MgZr₂Cu (110) in #99 by r2SCAN meta-GGA => work function 3.7 eV
ZrMnGe in Pnma, (013) surface by r2SCAN meta-GGA => work function 3.9 eV
MnIr₂ (001) in #63 by r2SCAN meta-GGA => work function 5.1 eV
PmAg₂Cd (110) in #225 by r2SCAN meta-GGA => work function 3.3 eV
La₃CuN₃ (110) in #123 by r2SCAN meta-GGA => work function 1.8 eV
Co3Pd in P63/mmc, (20-21) surface by r2SCAN meta-GGA => work function 4.7 eV
Hf3Si2 in P4/mbm, (201) surface by DFT (PBEsol) => work function 4.3 eV
SrPdCu (011) in #74 by r2SCAN meta-GGA => work function 2.7 eV
In3Te2Se2 in C2/m, (001) surface by r2SCAN+rVV10 => work function 4.7 eV
Gd₂Tl (101̄0) in #194 by r2SCAN meta-GGA => work function 3.1 eV
Lu₅Ga₃ (213̄1) in #193 by r2SCAN meta-GGA => work function 3.6 eV
Bi₃Se₂ (011̄2) in #166 by r2SCAN+rVV10 => work function 4.1 eV
Ti4TaV in C2/m, (001) surface by r2SCAN meta-GGA => work function 3.6 eV
La₂SnTe (101̄7) in #166 by r2SCAN+rVV10 => work function 3.8 eV
Nd₃Cu₄Ge₄ (011) in #71 by DFT (PBEsol) => work function 3.5 eV
Ta₂NbC₂ (011̄5) in #166 by DFT (PBEsol) => work function 4.2 eV
CdI2-type IrTe₂ (0001) by r2SCAN+D4 => work function 5.1 eV; vs experimental value: IrTe2 (P-3m1): work function = 5.3 eV (single crystal, (001) face, 298 K, photoemission secondary-electron edge)
Ta₃Al₂N (210) in #213 by r2SCAN meta-GGA => work function 4.0 eV
HfWRe (211) in #74 by r2SCAN meta-GGA => work function 4.1 eV
Nb₆PdPt (210) in #200 by r2SCAN meta-GGA => work function 4.0 eV
Ho₂PSe (010) in #59 by r2SCAN meta-GGA => work function 2.8 eV
L12 Ni₃Pt (221) in #221 by r2SCAN meta-GGA => work function 4.7 eV
SrAcRh (001) in #62 by r2SCAN meta-GGA => work function 2.4 eV
SrMg₂Rh (041) in #63 by r2SCAN meta-GGA => work function 3.0 eV